r²SCAN run on rhombohedral ScCu9In2 (space group #166) finished: E_form = -0.10 eV per atom
r²SCAN run on monoclinic VNi2Ir8 (space group #12) finished: E_form = -0.16 eV per atom
r²SCAN run on rhombohedral ScTaMn4 (space group #160) finished: E_form = -0.04 eV per atom
r²SCAN run on tetragonal RuPt2 (space group #139) finished: E_form = 0.00 eV per atom
r2SCAN+U run on trigonal MnSnF6 (space group #149) finished: E_form = -2.84 eV per atom
r²SCAN run on tetragonal Ti2AuSn (space group #139) finished: E_form = -0.46 eV per atom
r²SCAN run on C40 vanadium disilicide (space group #181) finished: E_form = -0.47 eV per atom; vs lab value: formation enthalpy = -112.4 kJ/mol (powder, high-temperature calorimetry)
r²SCAN run on trigonal K3AcU2O9 (space group #164) finished: E_form = -3.05 eV per atom
r²SCAN run on MnNi2CuN (space group P4/mmm) finished: E_form = -0.18 eV per atom
r²SCAN run on tetragonal LaRh2GaAs (space group #129) finished: E_form = -0.99 eV per atom
r²SCAN run on orthorhombic Y2CuZn3 (space group #25) finished: E_form = -0.38 eV per atom
r²SCAN run on monoclinic Y3Sc4S8 (space group #12) finished: E_form = -2.23 eV per atom
r²SCAN run on trigonal YMgAu2Zn2 (space group #164) finished: E_form = -0.61 eV per atom
r2SCAN+rVV10 run on LiBa2UTe5 (space group Cmc21) finished: E_form = -1.42 eV per atom
r²SCAN run on SrCaGa4O8 (space group Imm2) finished: E_form = -2.45 eV per atom
r2SCAN+U run on monoclinic MnFeNb4O12 (space group #4) finished: E_form = -2.79 eV per atom